compound  space group  theory  result  measured
KH4B5C2O8 (010)  Pma2, orthorhombic  DFT (r2SCAN)  surface energy per unit area 0.01 J m⁻²  -
Na2SrGeSb2(PO4)6  R3, rhombohedral  DFT (r2SCAN)  ΔHf -2.25 eV per atom  -
chalcopyrite CuGaTe2  I-42d  r²SCAN+rVV10  ionisation energy of a hydrogen-like donor 6.1 meV; effective Bohr radius of a hydrogenic donor 88.8 angstrom; static dielectric constant for point-charge screening 13.3  -
Rb12Cu4ZnNb6Te24  C2, monoclinic  r²SCAN+rVV10  ΔHf -0.76 eV per atom  -
AgInGeS4  I-4, tetragonal  DFT (r2SCAN)  mass density 4.05 g/cc; energy relative to the most stable decomposition products -3 meV per atom; cohesive energy of the solid 3.50 eV per atom  -
Y2Si2O7  P21/m  an estimate of Ce³⁺'s light (PBEsol ΔSCF and a learned potential's force constants, scaled to measurement)  estimated Eem (Ce³⁺, 5d→4f) 3.45 eV  -
Ti2SnO6  C2/c, monoclinic  G0W0 from r²SCAN  theoretical smallest vertical QP gap minus fundamental QP gap (G₀W₀ without e–h interaction) 0.04 eV  -
Y2SnSb  Cmcm, orthorhombic  DFT (r2SCAN)  ΔHf -1.11 eV per atom  -
RbAgRh2S4  P-3m1, trigonal  hybrid DFT (HSE06)  cell volume per atom 20.2 Å^3/atom  -
Sr7Cu16ZnO24  P1, triclinic  r²SCAN+U  compression modulus 102 GPa  -
face-centered cubic Al  -  r²SCAN, for its lowest face  surface energy 0.94 J m⁻²; workfunction ϕ 4.09 eV  work function 4.28 eV (clean metal electrode)
B2 CoGa  Pm-3m  DFT (r2SCAN)  largest local moment 0.72 μB; Js 0.00 T; abs((N_↑ − N_↓)/(N_↑ + N_↓)) at EF 0.00 %; lowest energy among non-FM spin configurations, referenced to FM -39 meV per magnetic atom  -